First-principles data

Sr2Ca2Bi2S (space group I4/mmm) (-1.5% uniaxial strain along [001]) was studied in DFT-r2SCAN, where its volume equals 33.6 Å³/atom. trigonal PtPbBiO6 (space group P312) was studied in BLYP, where its volume equals 15.8 Å³/atom. Within PET-OMAD-S (machine-learned potential), NaCl-type caesium iodide is found to have a volume of 55.6 Å³/atom. Experimentally, CsI (Pm-3m) has a volume of 47.62 Å³/atom (diffraction). Within DFT-r2SCAN, CaCoGeSi2 (space group I4mm) is found to have a volume of 16.3 Å³/atom. Within DFT-PBEsol, cubic NbRhCu4 (space group F-43m) is found to have a volume of 12.5 Å³/atom. Within TPSS, vacancy-ordered double perovskite Rb2PtCl6 (space group Fm-3m) is found to have a volume of 30.5 Å³/atom. Experimentally, it has a volume of 26.82 Å³/atom (diffraction). coloradoite (mercury(II) telluride) was studied in Stillinger-Weber (force field), where its volume equals 33.7 Å³/atom. Experimentally, HgTe (F-43m) has a volume of 34.01 Å³/atom (diffraction). tetragonal AgCd2GaTe4 (space group I-42m) (under biaxial strain of +0.5% in the (001) plane) was studied in DFT-PBEsol, where its volume equals 32.1 Å³/atom. Within DFT-r2SCAN, orthorhombic Y2HfTi3Ir4 (space group C222) is found to have a volume of 19.8 Å³/atom. Within DFT-r2SCAN, tetragonal ordered In0.5Ga0.5Sb (space group P-4m2) (superlattice period 4 + 4) is found to have a volume of 31.9 Å³/atom. Within SevenNet-0 (machine-learned potential), tetragonal Ge5C (space group I-4m2) (remark: doubtful: it relaxed to a cell whose proportions differ from the given one's by over 8%) is found to have a volume of 18.8 Å³/atom. orthorhombic SnTaGe2 (space group Pmc2_1) was studied in OFR2, where its volume equals 21.7 Å³/atom. Within optB88-vdW, monoclinic cupric selenide (space group C2/m) is found to have a volume of 18.8 Å³/atom. In the lab, CuSe (P63/mmc) shows a volume of 19.31 Å³/atom (diffraction). tetragonal TaS4 (space group P4/mcc) was studied in DFT-r2SCAN, where its volume equals 18.9 Å³/atom. Within AM05, Pt2PdAl (space group P4/mbm) is found to have a volume of 14.5 Å³/atom. Within DFT-r2SCAN, orthorhombic ordered In0.5Al0.5Sb (space group Cmmm) is found to have a volume of 26.6 Å³/atom.